Simulation summary

| crystal | symmetry | system | experimental value | theory | remark | result |
|---|---|---|---|---|---|---|
| Au1 Cs1 S1 | Cmcm | - | - | DFT-LDA | - | cell volume per atom 30.2 A^3/atom |
| nickel monotelluride | R3m | - | - | DFT (PBEsol) | - | calculated bandgap 0.00 eV |
| SrInAlTeSe3 | Aem2 | - | - | DD-r2SCANH | - | calculated bandgap 2.61 eV |
| Mg1 Ti2 Zn1 | P4mm | - | - | MACE-MPA-0 (machine-learned potential) | doubtful: it relaxed to a cell whose proportions differ from the given one's by over 8% | bulk elastic modulus 80 GPa |
| Br4 Ra1 Sr1 | R-3m | - | - | DFT (PBEsol) | - | stiffness matrix element C13 23.82 GPa; stiffness matrix element C33 39.12 GPa; stiffness matrix element C44 13.90 GPa; ν_H 0.350; polycrystalline longitudinal sound velocity 2.911 km/s; transverse sound velocity v_t of the polycrystalline aggregate 1.397 km/s |
| Fe1 Ga1 Rh1 Zr1 | F-43m | at p = 6 GPa | - | DFT (PBEsol) | without LO-TO splitting | maximum zone-center phonon frequency (no LO-TO splitting) 240 cm⁻¹ |
| ScSbO4 | Cmmm | on the lattice of ScBiO4 | - | DFT-LDA | - | calculated E_g^dir 0.624 eV |
| As1 In3 Sb2 | P3m1 | - | - | PET-MAD-S 1.6 (machine-learned potential) | - | minimum optical phonon frequency ω_min at the Γ point (imaginary modes negative) 33.99 cm⁻¹ |
| Cu4 Nb1 | I4/m | - | - | PBEsol+DMFT | - | largest lasting magnetic moment of any d shell in the paramagnetic regime 0.276 μB; largest instantaneous d-shell magnetic moment 1.799 μB; quasiparticle mass enhancement 1.145 |
| V2AlC MAX phase | P63/mmc | -1.5% biaxial strain in the (10-10) plane | - | r2SCAN+D3(BJ)-ATM | - | cell volume per atom 11.5 A^3/atom |
| Zn2Pd3PtSi4 | C2 | - | - | DFT (PBEsol) | - | polycrystalline longitudinal sound velocity 5.079 km/s; transverse sound velocity v_t of the polycrystalline aggregate 2.480 km/s; Debye temperature from elastic wave velocities 330.7 K |
| Ba1 O6 Sr2 Zn3 | C2 | at p = 3 GPa | - | BEEF-vdW | - | cell volume per atom 16.0 A^3/atom |
| vanadium hemicarbide | R-3m | - | V2C (Pbcn): volume = 10.99 Å³/atom (diffraction) | r2SCAN+rVV10 | - | cell volume per atom 10.9 A^3/atom |
| VCo2 | Immm | - | - | r2SCAN meta-GGA | doubtful | cell volume per atom 11.4 A^3/atom |
| PtBr2 | P21/c | - | PtBr2 (phase not stated): formation enthalpy = -82 kJ/mol, or -0.283 eV/atom (298 K) | DFT (PBEsol) | - | E_form -0.35 eV per atom |
| MoO2 | P42/mnm | on the lattice of VO2 | MoO2 (monoclinic, P21/c): highest zone-centre phonon = 740 cm⁻¹ (film, Raman spectroscopy) | DFT (PBEsol) | without LO-TO splitting | maximum zone-center phonon frequency (no LO-TO splitting) 909 cm⁻¹ |
| Mo1 Nb1 | Fd-3m | - | - | PET-OMAD-S (machine-learned potential) | - | bulk elastic modulus 203 GPa |
| Cd2 K1 Mg2 P3 | R-3m | cell parameters taken from KMg2Cd2As3 | - | r2SCAN meta-GGA | - | minimum optical phonon frequency ω_min at the Γ point (imaginary modes negative) 48.67 cm⁻¹ |
| cadmium carbodiimide | R-3m | - | - | HSE06 hybrid DFT | - | calculated bandgap 0.00 eV |
| Al1 C2 Hf1 | P4/mmm | +1.2% axial strain in the [001] direction | - | HISS | - | minimum optical phonon frequency ω_min at the Γ point (imaginary modes negative) 190.8 cm⁻¹ |
| Ag1 Ga2 Hg1 La1 | F222 | - | - | DFT-LDA | - | near-Fermi-level density of states (DOS, window half-width ≈ 0.4 eV) 0.423 states/eV per atom |
| Mo3 Pt1 Rh2 | P3m1 | - | - | vdW-DF-C09 | doubtful: it includes the strain energy of another functional's geometry | E_form -0.03 eV per atom |
| Ba1 Hf2 O6 Pb1 | Imm2 | - | - | r2SCAN meta-GGA | - | orientationally averaged electronic relative permittivity ε_r,∞ 4.868; direction-averaged n(0) 2.206 |
| Ag1 Ba1 S1 Te2 Y1 | Cmcm | - | - | PET-OMAD-S (machine-learned potential) | - | Debye temperature from elastic wave velocities 226.8 K |
| Al3 As1 Ga2 P4 | Imm2 | +1.2% biaxial strain parallel to (010) | - | DFT (PBEsol) | - | minimum optical phonon frequency ω_min at the Γ point (imaginary modes negative) 74.52 cm⁻¹; orientationally averaged electronic relative permittivity ε_r,∞ 9.533; direction-averaged n(0) 3.087 |
| B20 RuGe | - | -2% axial strain in the [001] direction | - | DFT (PBEsol) | without LO-TO splitting | maximum zone-center phonon frequency (no LO-TO splitting) 302 cm⁻¹ |
| Ge1 Nb1 Si3 W1 | Cm | - | - | HSE06 hybrid DFT | - | near-Fermi-level density of states (DOS, window half-width ≈ 0.2 eV) 0.213 states/eV per atom |
| Ge1 Sn1 | P3m1 | - | - | r2SCAN meta-GGA | - | near-Fermi-level density of states (DOS, window half-width ≈ 0.2 eV) 0.122 states/eV per atom |
| tetragonal yttrium orthoniobate | - | +0.8% biaxial strain parallel to (001) | - | DFT (PBEsol) | - | ε(0) 20.6 |
| Rh3Pt | Pm-3m | - | - | WC | - | near-Fermi-level density of states (DOS, window half-width ≈ 0.2 eV) 1.545 states/eV per atom; average Fermi velocity 4.182 10⁵ m/s; energy relative to the I4/mmm phase 3.77 meV/atom |
| At2 Cs1 Fr1 | P4/mmm | +0.8% biaxial strain parallel to (001) | - | r2SCAN meta-GGA | - | energy relative to the unstrained structure 0.506 meV/atom; avg. in-plane stress (+ = tension) 0.186 GPa |
| cubic potassium tantalum oxide | - | - | volume = 12.69 Å³/atom (298 K, diffraction) | PET-OMat-S (machine-learned potential) | - | cell volume per atom 13.1 A^3/atom |